DFT results

half-Heusler HfNiSn / DFT-PBE / average volume per atom: 19.1 Å^3/atom; vs expt.: volume = 18.77 Å³/atom (diffraction)
C15 TaV2 in Fd-3m / SCAN / magnetic moment: 0.00 μB per atom
PbVO2(SeO3)F in Pbca / B3LYP / computed smallest valence-to-conduction band separation at the same k-point: 4.61 eV
6H-Ba3ZnSb2O9 / DFT-PBEsol (remark: of the electrons alone, at long wavelengths) / refractive index: 2.10 / refractive index anisotropy (Δn): 0.0381